Calculated properties

formula  symmetry  case  functional  remark  calculated band gap E_g [eV]  experiment
TiTaO4  Cmmm, no. 65  -  HSE03  -  0.00  -
Zr2NbMo2C5  I4/mmm  -  DFT (r2SCAN)  -  0.00  -
Ba2AlTaO6  P4/mmm  on the lattice of Sr2AlTaO6  DFT (PBEsol)  -  0.72  -
NiPS3  C2/m, no. 12  under biaxial strain of +1% in the (001) plane  hybrid DFT (HSE06)  -  2.84  unstrained NiPS3 (monoclinic, C2/m): band gap = 1.6 eV (approximate)
ordered Sc0.5Al0.5N  P3m1, no. 156  with the lattice vectors of ScGaN2  DFT (r2SCAN)  -  3.51  -
CuHgSBr  Pmma, no. 51  under biaxial strain of +3% in the (100) plane  DFT (LDA)  doubtful: it relaxed to a cell whose proportions differ from the given one's by over 8%  0.70  -
YSc2InN4  Pmm2  +2% biaxial strain in the (001) plane, other dimensions held  hybrid DFT (HSE06)  -  1.83  -
SrZrO3  Amm2, no. 38  -  PBE0@PBE  -  6.01  -
Cs2TiF6  P-3m1, no. 164  with the lattice vectors of Cs2ZrF6  DFT (LDA)  -  5.03  -
HfS2  -  ultrathin sheet, +1% uniaxial strain along the shortest lattice vector  HSEsol  -  2.09  -
hexagonal MoP  -  uniaxially strained by +1.6% along [0001], zero transverse strain  optB88-vdW  -  0.00  unstrained MoP (P-6m2): band gap = 0 eV (a metal, no gap)
ordered KBr0.5I0.5  P4/mmm, no. 123  -  DFT (LDA)  -  2.76  -
alpha-Sn  Fd-3m  +3% uniaxial strain along [111]  PBE+D3(BJ)+SOC  -  0.00  unstrained Sn (α, Fd-3m): band gap = 0.0 eV (0 K)
CuGa5Se8  P-42m  -1.2% uniaxial strain along [110]  DFT (LDA)  -  0.38  -
Ti4NbN5  C2/m  -  DFT (r2SCAN)  -  0.00  -
Ga2AlInS6  Cm  -  B3LYP  -  2.29  -
Rb4TiPtF12  P-3m1, no. 164  -  hybrid DFT (HSE06)  -  4.99  -
Ti3Ni3Al2  Pm, no. 6  uniaxially strained by +2% along [001], zero transverse strain  WC  -  0.00  -
SrPbZr2O6  P4/mmm, no. 123  with the lattice vectors of SrCaZr2O6  WC  -  3.11  -
ordered In0.75Ga0.25N  P3m1, no. 156  -  PBE+D3(BJ)  -  0.00  -
frankdicksonite (BaF2)  -  -  PBE0  -  9.31  band gap = 10.6 eV (probably a direct gap, at 298 K, by two-photon absorption)
Li2Fe2PAs  P4mm  spins alternating (100) planes  LAK  -  0.00  -
Cd3Al2Ge3C2  P-6m2, no. 187  under 3 GPa  WC  -  0.00  -
CuGaCl4  P2/m  -  GW (G₀W₀@PBEsol)  -  1.81  -